Computed values

SevenNet-0+D3(BJ) (machine-learned potential) predicts that CsRbSnBr₂I₄ [Cm] has a max. Γ phonon freq. (computed cell) of 173.1 cm-1.
DFT (PBE) gives Sc₅InN₆ [C2/m] a bulk modulus K of 192 GPa.
HSE06 hybrid DFT predicts that a slab model of the (100) surface of NaZnSb (about 11 Å thick, with Li for the outermost Na) has an E_vac − E_VBM of 4.49 eV.
DFT-LDA gives a nanosheet of CdTeMoO₆ [P4̄2₁m] (1 layer) an E_vac − E_VBM of 8.23 eV.
DFT-LDA predicts that ordered Hf₀.₅Zr₀.₅PCl [Pm] has an effective mass of electrons of 0.94 mₑ.
HSE06@PBE predicts that the (010) face of B₄N₃P [Cm] (5.5 Å film) (remark: doubtful: the cells may differ in a second way, such as a distortion that only some of them made, so their differences needn't come from the stated change) has a computed smallest direct gap of 3.948 eV.
DFT (PBEsol) gives L12 Ni₃Si a mean magnitude of the group velocity on the Fermi surface of 1.661 10⁵ m/s.
HSE06@PBE gives the (110) face of zinc-blende InP (8.3 Å film) an EA of 3.66 eV. Measurements on the (110) surface of InP (F-43m) find an electron affinity of 4.38 eV (single crystal, (110) face, photoelectric threshold minus gap).
HSE06 hybrid DFT gives a sheet of Sb2SeTe2 a computed maximum bandgap in the neighbourhood of the Fermi energy of 1.198 eV and a computed ε(lowest unoccupied) − ε(highest occupied) of 1.198 eV.
DFT-LDA gives SnSSe [P3m1] an enthalpy of formation of -0.42 eV/atom.
PET-OMat-S (machine-learned potential) predicts that the (112̄0) face of Nb₂CN [P3m1] (8.1 Å film) has a surface energy γ of 1.43 J/m².
DFT (PBE) predicts that the (100) surface of TiFeB2 [Pmn21] (7.5 Å film) (remark: not the ground state) has a net magnetization of 0.22 Bohr magnetons per atom.
TPSS gives a nanosheet of rhombohedral InSe (2 layers) an EA of 4.53 eV. Experiment gives InSe (layered, R3m) an electron affinity of 4.45 eV (few layers).
PBE+D3(BJ) gives a nanosheet of Sb₂S₃ [C2/m] (1 layer) an EA of 4.70 eV.
PET-MAD-S 1.6 (machine-learned potential) predicts that the (100) face of Os₄Cd₃Si₃ [C2/m] (7.0 Å film) has a surface energy γ of 1.32 J/m².
HSE06 hybrid DFT predicts that ScTaO4 [I-4m2] has a computed energy band gap of 4.17 eV.
r2SCAN meta-GGA gives the (010) face of Rb₄PdPtC₄ [C2/m] (8.0 Å film) a computed smallest direct gap of 0.887 eV.
r2SCAN meta-GGA predicts that the (100) surface of Al5P4As [Imm2] (7.8 Å film) has an E_vac − E_VBM of 5.95 eV.
DFT (PBE) predicts that the (010) face of ordered CdS₀.₂₅Se₀.₇₅ [Cm] (6.5 Å film) has a surface energy γ of 0.27 J/m².
r2SCAN meta-GGA predicts that the (001) face of Sr₂PdO₃ [Immm] (12.7 Å film) has a computed energy band gap of 0.64 eV.
B3LYP gives Ge₃N₄ [I4̄3d] a computed maximum bandgap in the neighbourhood of the Fermi energy of 3.834 eV and a computed ε(lowest unoccupied) − ε(highest occupied) of 3.834 eV.
DFT-LDA predicts that the (112̄0) face of γ-MoC [P6̄m2] (8.7 Å film) has a near-Fermi-level density of states (DOS, window half-width ≈ 0.2 eV) of 0.477 states/eV per atom.
DFT (PBEsol) gives neutral H at an interstitial site in FeSi-type CoSi (32-atom cell) a max. displacement of host atoms of 0.080 Å.
DFT (PBE) gives the (101̄0) face of ordered PbS₀.₇₅Se₀.₂₅ [R3̄m] (6.2 Å film) a surface energy γ of 0.37 J/m².
DFT (PBEsol) predicts that a Zr-for-Ca substitution in LiCaCu₄ [Cmmm] (under +0.5% of biaxial strain in the (100) plane ({11-20} on the underlying hexagonal axes), 25% Zr) has a near-Fermi-level density of states (DOS, window half-width ≈ 0.4 eV) of 0.495 states/eV per atom.
PET-OMat-S (machine-learned potential) gives the (0001) face of TiW₄ [R3̄m] (13.8 Å film) a surface energy γ of 3.32 J/m².
SevenNet-0 (machine-learned potential) gives IrMoO5 [Amm2] an average volume per atom of 13.7 Å3/atom.
HSE06@PBE predicts that ordered Mg₀.₂₅Zn₀.₇₅O [P3m1] has a computed maximum bandgap in the neighbourhood of the Fermi energy of 2.962 eV and a computed ε(lowest unoccupied) − ε(highest occupied) of 2.962 eV. In experiments on Mg0.25Zn0.75O (alloy, wurtzite, P63mc), the band gap is 3.8 eV (film, 300 K, optical absorption).
DFT (PBEsol) gives HfZr3 [P-6m2] an a-axis lattice constant of 3.180 Å and a unit cell dimension c of 10.17 Å.
DFT-LDA gives Pb₄Hf₂TiSnO₁₂ [I4mm] a harmonic mean of the directional hole effective masses of 0.583 mₑ.
DFT (PBEsol) gives a nanosheet of ZrAsBr [P3m1] (2 layers) a computed energy band gap of 0.94 eV.
SevenNet-0 (machine-learned potential) predicts that spinel ZnIn2O4 [Fd-3m] has a bulk modulus K of 135 GPa.